Calculated properties

Compound, Symmetry, Case, lab value, Theory, Result
BeLiRbCl4, I222, -, -, DFT-PBE, ΔHf -1.78 eV atom⁻¹
Mg2TiO6Te, R-3, -, -, r2SCAN+rVV10, ΔHf -2.61 eV atom⁻¹
FeMn2SbO6, R3, -, -, r2SCAN+U, calculated Eg^dir 1.76 eV
RuNaO3, Fd-3m, -, -, DFT-r2SCAN, calculated E_gap 0.49 eV
V3B, Cmcm, -, -, DFT-PBE, ΔHf -0.42 eV atom⁻¹
U3Ni2P2, C2/m, -, -, DFT-r2SCAN, density ρ 10.30 g/cm^3; ΔE vs. competing phases 172 meV/atom; energy of cohesion 5.36 eV atom⁻¹; density of states at the Fermi energy 1.27 per eV per atom
K3NaO2, P4/nmm, -, -, DFT-HSE06, net magnetic moment μ 0.00 μ_B/atom
KPt5Si3, Cmcm, -, -, DFT-r2SCAN, ΔHf -0.66 eV atom⁻¹
Cd4Pd2Tb, I4/mmm, -, -, DFT-r2SCAN, V/N 19.9 Å3/atom
MgAl2Se4, R-3m, -, -, HSEsol, ΔHf -1.11 eV atom⁻¹
YGeSi, Cmcm, -, -, DFT-r2SCAN, density ρ 5.02 g/cm^3; ΔE vs. competing phases 65 meV/atom; energy of cohesion 4.83 eV atom⁻¹; density of states at the Fermi energy 0.41 per eV per atom
SnCoMn, P6_3/mmc, -, saturation moment per atom 0.7 μB (Ni2In type), DFT-PBE, net magnetic moment μ 1.24 μ_B/atom
MoCl3, P63/mcm, -, -, r2SCANh, net magnetic moment μ 0.00 μ_B/atom
MnFe2O4, Imma, "double counting: following, kelvin: 600", "MnFe2O4 (Fd-3m): band gap 1.5 eV (nanostructure, 6 nm, diffuse reflectance)", "PBEsol+DMFT at 600 K, paramagnetic", "energy gap from paramagnetic DMFT 4.5 eV; DMFT long-time local moment along one axis in the paramagnetic state, maximum over sites 4.8 μB; largest equal-time local moment ⟨m_z²⟩^(1/2) from dynamical mean-field theory (DMFT) 4.80 μB"
Sn2MgY2, P4/mbm, -, -, DFT-r2SCAN, G-modulus 46 GPa; elastic modulus 112 GPa
AuYSi, P6_3/mmc, -, AuYSi (P63mc): volume 20.03 Å³/atom (diffraction), DFT-PBE, V/N 20.9 Å3/atom